1. Y2RhNiAl (space group Imm2): r2SCAN+rVV10 theoretical energy gap 0.00 eV
2. MgCu2SiS2TeSe (space group Cm): HSE06 theoretical energy gap 2.03 eV
3. KCl2 (space group C2/m), (010) facet, 8.7 Å film: PBEsol theoretical energy gap 1.83 eV
4. CoCu8 (space group Immm): HSE06 theoretical energy gap 0.00 eV
5. Mn3Sn2, film with its surfaces parallel to the (10-11) planes, about 9 Å thick, with Pb for the outermost Sn: HSE06 theoretical energy gap 0.00 eV
6. Te4O6Cl3F (space group P1): HSE06+D3 theoretical energy gap 4.05 eV
7. PdTl2Cl6 (space group Fm-3m): optB88-vdW theoretical energy gap 0.84 eV
8. ordered MnAu5Al0.5In0.5 (space group I4/mmm): LDA theoretical energy gap 0.00 eV
9. BaSr2CrF8 (space group P-1), (110) facet, 7.1 Å film: r²SCAN theoretical energy gap 2.74 eV
10. Ca4Al2N (space group I41/amd), (110) facet, 6.8 Å film: r²SCAN theoretical energy gap 0.00 eV
11. Ge2Te2S (space group Cmc21): BEEF-vdW theoretical energy gap 0.00 eV
12. ordered InTe0.4Se0.4S0.2 (space group R3m): PBEsol theoretical energy gap 0.00 eV
13. CsAgCl2 (space group P4/nmm), (100) surface, 5.0 Å film: HSEsol theoretical energy gap 4.19 eV; vs measured: CsAgCl2 (Cmcm): optical gap 4.38 eV (powder, indirect, microcrystals grown with NaCl additive (Na/Ag = 0.5), Tauc plot)
14. ordered Mg0.5Zn0.5S (space group P3m1), (11-20) facet, 5.8 Å film: HSE06 theoretical energy gap 4.10 eV
15. chalcopyrite MgSnAs2: HSE06 theoretical energy gap 1.27 eV
16. CsAlC2O6 (space group P-1): HSE06 theoretical energy gap 6.42 eV
17. Bi4Sb2SeTe8 (space group Cm), two-dimensional (2D) nanosheet, 1 layer: HSE06+D3(BJ) theoretical energy gap 1.20 eV
18. CsHg2TlTeSe3 (space group P1): HSE06 theoretical energy gap 2.04 eV
19. Zr4Ru (space group I4/m), (101) facet, 12.1 Å film: v2-sregTM theoretical energy gap 0.00 eV
20. ordered W0.5Mo0.5S0.5Te1.5 (space group P21/m), two-dimensional (2D) nanosheet, 2 layers: HSE06 theoretical energy gap 1.27 eV
21. Sc4Pd2CuIn (space group R-3m), (10-10) facet, 5.4 Å film: HSE12 theoretical energy gap 0.00 eV
22. double perovskite barium holmium niobate: HSE06 theoretical energy gap 4.53 eV
23. LiUN2 (space group I41/amd), (001) facet, 8.3 Å film: PBEsol theoretical energy gap 0.00 eV
24. ordered InSe0.75S0.25 (space group Pm): N12 theoretical energy gap 0.60 eV
25. CuNb2O6 (space group P-1), (100) surface, 3.6 Å film: PBEsol+DMFT (remark: not the ground state) theoretical energy gap 2.65 eV; vs measured: CuNb2O6 (phase not stated): band gap 1.9 eV (powder, p-type, solution combustion synthesis, calcined at 600 C)
26. Ca2Ge3O8 (space group C2/m), (110) surface, 5.1 Å film: HSE06 theoretical energy gap 4.87 eV
27. VNbO4 (space group I41/a): HISS theoretical energy gap 3.43 eV
28. ordered Mg0.6Zn0.4 (space group Immm), (100) facet, 6.6 Å film: HSE03 theoretical energy gap 0.00 eV
29. Pd4BiAs3 (space group Imm2), (010) facet, 6.0 Å film: optB88-vdW theoretical energy gap 0.00 eV
30. SrMgZn2Ge2 (space group P-3m1), (11-20) facet, 8.6 Å film: LDA theoretical energy gap 0.00 eV
31. MgAl2B6, film with its surfaces parallel to the (10-10) planes, about 14 Å thick ({11-20} on the underlying hexagonal axes): PBEsol theoretical energy gap 0.00 eV
32. scheelite-type ScVO4 (space group I41/a), (001) surface, 5.3 Å film: HISS theoretical energy gap 5.47 eV; vs measured: bulk ScVO4 (I41/amd): optical gap 3.49 eV (77 K, lowest band of the luminescence excitation spectrum)